Computed values

VMo2TaS8 (P3m1) by r2SCAN meta-GGA => max. atomic spin moment m_s 0.982 μ_B
alpha-bismuth iron oxide by BEEF-vdW => max. atomic spin moment m_s 3.706 μ_B; vs observed: ordered moment 3.7 μB (perovskite, for Fe, neutron diffraction)
rubidium neodymium oxide (RbNdO2) (R-3m, #166), (11-20) facet, 3.6 Å thick film by DFT (PBEsol) => max. atomic spin moment m_s 2.793 μ_B, spin polarization near the Fermi level 99.96 %
cesium tin mercury bromide (Cs2SnHgBr6) (Fm-3m, #225), neutral Sn vacancy, 40-atom supercell by DFT (PBEsol) => max. atomic spin moment m_s 0.000 μ_B
GaAlPAs (P3m1, #156), neutral Al-on-P antisite defect, 36-atom supercell by DSH => max. atomic spin moment m_s 0.224 μ_B
Ag2Cr2SiS6 (C2/m), (010) surface, 15.4 Å film by r2SCAN meta-GGA (remark: not the ground state) => max. atomic spin moment m_s 2.866 μ_B
Sr2FeO3F (I4mm) by DFT (PBEsol) => max. atomic spin moment m_s 3.341 μ_B
SrAgCrSe3 (P21/m) by r2SCAN+rVV10 => max. atomic spin moment m_s 3.106 μ_B
CsSrCl3 (P4/mbm), Se substituting for Cl (2-fold site), 1 in 18 by mTASK (remark: doubtful: differences from other cells or methods may come from unequal k-meshes, smearings or other settings) => max. atomic spin moment m_s 0.555 μ_B
CuTl2PbN6O12 (Fmmm, #69), neutral Cu-on-Tl antisite defect, 44-atom supercell by DFT (PBEsol) => max. atomic spin moment m_s 0.432 μ_B
MnSe (manganese monoselenide) (Pmm2, #25) by r2SCAN+rVV10 => max. atomic spin moment m_s 4.359 μ_B
H2MnOCl2 (Pnma) by DFT (PBEsol) => max. atomic spin moment m_s 4.206 μ_B
ytterbium rhodium arsenide (Yb4Rh7As6) (Im-3m, #229), neutral As vacancy, 34-atom supercell by DFT (PBEsol) => max. atomic spin moment m_s 0.221 μ_B
Ga3P2As (P63mc, #186), neutral P vacancy (site 1 of 2), 36-atom supercell by mBEEF => max. atomic spin moment m_s 0.123 μ_B
calcium vanadium oxide (CaV2O5) (Pmmn, #59) by r2SCAN meta-GGA (remark: not the ground state) => max. atomic spin moment m_s 0.780 μ_B
cesium uranium sulfide (Cs2US4) (I4/mmm, #139), Nb at the U position, 1/5 substitution by HSE06 hybrid DFT => max. atomic spin moment m_s 0.106 μ_B
intermetallic HoAu2 (I4/mmm, #139) by r2SCAN meta-GGA => max. atomic spin moment m_s 3.879 μ_B; vs observed: ordered moment 6.4 μB (for Ho, neutron powder diffraction)
FeIn2S4 (iron diindium tetrasulfide) (I-42m, #121), (101) facet, 9.9 Å thick film by r2SCAN meta-GGA => max. atomic spin moment m_s 3.291 μ_B
quadruple perovskite YMn3Al4O12 by rMGGAC (remark: not the ground state) => max. atomic spin moment m_s 3.833 μ_B
vanadium cadmium bromide (V2CdBr6), atomically thin sheet by r2SCAN meta-GGA => max. atomic spin moment m_s 2.714 μ_B
intermetallic TaFePt14 (P4/mmm, #123) by HSE06 hybrid DFT => max. atomic spin moment m_s 3.830 μ_B
RbLiTeCl6 (P312, #149), neutral native Cl interstitial, 27-atom supercell by r2SCAN meta-GGA (remark: doubtful) => max. atomic spin moment m_s 0.612 μ_B
CsVS2 (C2/c), (001) surface, 10.3 Å film by DFT (PBEsol) => max. atomic spin moment m_s 1.742 μ_B
intermetallic WMo2Cr (F-43m, #216) by SCAN+rVV10 (remark: doubtful: the moment doesn't fit the electron count, so bands are partly filled on this k-mesh) => max. atomic spin moment m_s 0.757 μ_B
barium ruthenium indium oxide (Ba2RuInO6) (Fm-3m, #225) by DFT-LDA (remark: not the ground state) => max. atomic spin moment m_s 1.860 μ_B
cesium potassium oxide (CsKO2) (C2/c, #15), neutral Cs vacancy, 32-atom supercell by TASK (remark: doubtful: the cell's symmetry or starting geometry may have kept it from a lower structure) => max. atomic spin moment m_s 0.146 μ_B
lanthanum iron tin oxide (La2FeSnO6) (R-3, #148), (11-20) facet, 11.6 Å thick film by HSE06 hybrid DFT (remark: not the ground state) => max. atomic spin moment m_s 4.082 μ_B
NiSiO3 (C2/c), (001) surface, 7.3 Å film by DFT (PBEsol) => max. atomic spin moment m_s 1.591 μ_B
SrAgCrTe3 (P21/m), (010) surface, 8.4 Å film by DFT-LDA => max. atomic spin moment m_s 3.214 μ_B
nickel aluminum oxide (Ni2AlO4) (I41/amd, #141), Zn at the Al position, 1/4 substitution by HISS (remark: doubtful: the run may have ended in a false, metastable or unconverged electronic or spin state) => max. atomic spin moment m_s 1.593 μ_B
vanadium molybdenum chromium nitride (VMo2CrN4) (P3m1, #156), neutral vanadium-on-Mo antisite defect (site 1 of 2), 32-atom supercell by DFT (PBEsol) (remark: doubtful) => max. atomic spin moment m_s 1.052 μ_B
intermetallic MnFe2Ni (P4mm, #99), (110) facet, 3.4 Å thick film by DFT (PBEsol) => max. atomic spin moment m_s 3.554 μ_B